Computed values

* Na3InO3 (space group Pnma): r2SCAN atomic volume 13.7 A^3/atom
* Ba₂₇O₂₆Te (space group Fm3̄m): PBE0 atomic volume 21.9 A^3/atom
* Ir₅Ge₃ (space group I4/mcm): r2SCAN atomic volume 15.0 A^3/atom
* Nd₇Pt₃ (space group P6₃mc): r2SCAN atomic volume 29.0 A^3/atom
* rhombohedral antimony(III) selenide (space group R3̄m): r2SCAN+rVV10 atomic volume 27.2 A^3/atom [experimental value: Sb2Se3 (Pnma): volume = 26.92 Å³/atom (diffraction)]
* PrCu₁₆Zn₇AlGe₇S₃₂ (space group Cm): B3LYP atomic volume 20.2 A^3/atom
* CsNbWO₅F₂ (space group P2₁): r2SCAN+rVV10 atomic volume 15.3 A^3/atom
* Rb₁₁SbTe₄ (space group I4/m): r2SCAN+rVV10 atomic volume 48.3 A^3/atom